DFT results

formula  space group  system  theory  remark  result  experiment
tetragonal ordered Hg₀.₄Zn₀.₆S₀.₈Se₀.₂  I4̄m2  -  DFT (PBEsol)  -  atomic volume 22.2 A^3/atom  -
orthorhombic HgTi₂Zr₂  Cmmm  -  optB88-vdW  -  theoretical band gap Eg 0.00 eV  -
orthorhombic strontium peroxide (SrO₂)  Pnma  -  DFT (PBEsol)  -  d_max from O to its first coordination shell 1.495 Å  -
monoclinic Ba₂BiO₆Ta  -  (010)-plane biaxial strain: +3%  hybrid DFT (HSE06)  -  theoretical minimum vertical band gap 3.522 eV; directionally averaged hole effective mass (harmonic mean) 0.406 m0; avg. in-plane stress (+ = tension) 6.449 GPa  Ba2BiO6Ta (R-3): band gap = 3.2 eV (film, 40 nm, optical absorption)
Cd5BeS5Se  Cm  -  DFT (r2SCAN)  -  atomic volume 23.9 A^3/atom  -
rhombohedral AlBiO₃  R3m  -  DFT (LDA)  -  directionally averaged hole effective mass (harmonic mean) 1.379 m0  -
trigonal AlCaF₆In  P312  -  PET-MAD-S 1.6 (machine-learned potential)  without LO-TO splitting  highest Γ-point phonon frequency 554 cm⁻¹  -
Ba2Nb5O9  P4/mmm  +2.25% biaxial strain in the (100) plane  v2-sregTM  -  electronic density of states near the Fermi level (within about 0.4 eV) 0.205 states/eV per atom  -
trigonal N₃Sc₂Ti  P3̄m1  -  MACE-MPA-0 (machine-learned potential)  -  atomic volume 10.8 A^3/atom  -
tetragonal ordered Ta₀.₅Nb₀.₅W₃  P4/mmm  (001)-plane biaxial strain: +2%  PET-MAD-S 1.6 (machine-learned potential)  -  energy relative to the unstrained structure 14.41 meV per atom; avg. in-plane stress (+ = tension) 6.871 GPa  -
tetragonal Ag₂CoO₂Se₂Sr₂  I4/mmm  -  DFT (PBEsol)  -  net magnetization 0.26 μ_B/atom  -
monoclinic BPdPt  P2/m  under biaxial strain of +2.25% in the (001) plane, other dimensions fixed  DFT (PBEsol)  -  electronic density of states near the Fermi level (within about 0.2 eV) 0.296 states/eV per atom; energy relative to the unstrained structure 17.56 meV per atom; avg. in-plane stress (+ = tension) 9.230 GPa  -